In the lab, unstrained CuO (C2/c) shows a volume of 10.13 Å³/atom (diffraction). cupric oxide [P4<sub>2</sub>/mmc] (+3% biaxial strain in the (100) plane) was studied in DFT-HSE06, where its cell volume per atom equals 11 A^3/atom. Within DFT-PBEsol, ScHfSnN [P-6m2] is found to have a cell volume per atom of 16 A^3/atom. Mg<sub>3</sub>Cd<sub>3</sub>S<sub>4</sub>Te<sub>2</sub> [P3m1] was studied in HISS, where its cell volume per atom equals 27 A^3/atom. Within DFT-r2SCAN, Al<sub>5</sub>N<sub>2</sub>P<sub>2</sub>Sb [R3m] (+2.25% uniaxial strain along [11-20]) is found to have a cell volume per atom of 18 A^3/atom.